## TiBi4 [C2/c]
PBEsol results
density of states within about 0.4 eV of the Fermi level: 0.777 states/eV per atom

## Ce<sub>2</sub>TeSeF<sub>2</sub> [No. 99]
MS-B86bl results
density of states within about 0.4 eV of the Fermi level: 1.058 states/eV per atom
spin polarisation near the Fermi level: 99.52 %
largest spin moment on one atom: 0.953 μB

## Ga<sub>2</sub>BP<sub>3</sub> [No. 156], (11-20) facet, 7.3 Å thick layer
PBEsol results
electron affinity: 4.52 eV

## 2H-ScCuO2 [P63/mmc], Re substituting for Sc, 25% Re
PBEsol results
net spin moment of the cell: 2 μB
largest spin moment on one atom: 1.642 μB

## WAl<sub>12</sub> [No. 204], point defect Zr<sub>Al</sub>, site fraction 1/24
BEEF-vdW results
substitution energy: 0.00 eV

## BaLa<sub>5</sub>Sb<sub>6</sub> [No. 12], (010) facet, 13.9 Å thick layer
BLYP results
density of states within about 0.2 eV of the Fermi level: 0.387 states/eV per atom

## In5Ga2As3Sb4 [Cm], neutral Sb-on-In antisite (site 5 of 5), 42-atom cell
r²SCAN results
mean outward shift of the defect site's first shell of neighbours: 0.119 Å
largest shift of a host atom: 0.286 Å

## MoCo<sub>2</sub>Ni [No. 119], (100) facet, 7.1 Å thick layer
PBEsol results
magnetic moment: 0.39 μB per atom

## Pd<sub>2</sub>Ni [No. 139], point defect H<sub>i</sub><sup>×</sup>, cell size N<sub>atoms</sub> = 27
r²SCAN results
largest shift of a host atom: 0.034 Å

## Y2FeCo3 [P63/mmc]
PBEsol results
lattice constant a: 5.092 Å
lattice constant c: 7.946 Å
density: 7.639 g/cm³
mean distance to the nearest neighbour: 2.607 Å
shortest distance between two atoms: 2.468 Å

## hexagonal gadolinia [No. 164], point defect Zr<sub>Gd</sub>, site fraction 1/12
B1WC results
remark: doubtful
net spin moment of the cell: 77 μB
largest spin moment on one atom: 6.839 μB

## Li<sub>2</sub>NbF<sub>6</sub> [No. 162], (10-10) facet, 12.8 Å thick layer
HSE06 results
calculated band gap: 0.00 eV

## Ta<sub>3</sub>Ir [No. 223]
r²SCAN results
lattice constant a: 5.145 Å
density: 17.92 g/cm³
mean distance to the nearest neighbour: 2.649 Å
mean distance from Ir to its 12 nearest neighbours: 2.876 Å

## TaW5As6 [Amm2]
PET-OMAD-S (machine-learned potential) results
formation energy: 0.01 eV per atom

## YNiBi [I-4m2], neutral Y-on-Bi antisite, under +2% of biaxial strain in the (001) plane, 24-atom cell
PBEsol results
mean outward shift of the defect site's first shell of neighbours: -0.053 Å
largest shift of a host atom: 0.069 Å

## GeSb<sub>4</sub>Se<sub>4</sub> [No. 164], point defect Al<sub>Ge</sub>, 25% Al-doped
LDA results
calculated gap between filled and empty levels: 0.000 eV

## WTiSi2 [Pmn21]
LDA results
remark: doubtful: it includes the strain energy of another functional's geometry
formation energy: -0.45 eV per atom

## ZrSnS3Se [Cm], neutral S vacancy (site 3 of 3), 36-atom cell, from the pure elements
rVV10 results
formation energy: 1.00 eV

## Rb3NbSe3Te [R3m], neutral Te-on-Se antisite, 32-atom cell, from the pure elements
r²SCAN results
formation energy: 0.68 eV

## Si<sub>3</sub>GeSn<sub>2</sub> [No. 156], point defect V<sub>Si</sub><sup>×</sup> (site 6 of 6), cell size N<sub>atoms</sub> = 36
r²SCAN results
mean outward shift of the defect site's first shell of neighbours: -0.575 Å
largest shift of a host atom: 2.070 Å

## BaSr<sub>2</sub>Sc<sub>2</sub>O<sub>6</sub> [No. 139], (101) facet, 8.0 Å thick layer
PBEsol results
electron affinity: 1.58 eV

## HfAuAl [No. 194], (11-20) facet, 4.4 Å thick layer
r²SCAN results
density of states within about 0.2 eV of the Fermi level: 0.694 states/eV per atom

## paolovite (Pd<sub>2</sub>Sn), (010) facet, 6.5 Å thick layer
PET-OMat-S (machine-learned potential) results
surface energy: 1.03 J/m²

## WMnCa2O6 [P2_1/c, no. 14]
PBEsol results
remark: not the ground state
largest spin moment on one atom: 4.082 μB
experiment: ordered moment 4.91 μB (for Mn, 1.9 K, neutron powder diffraction)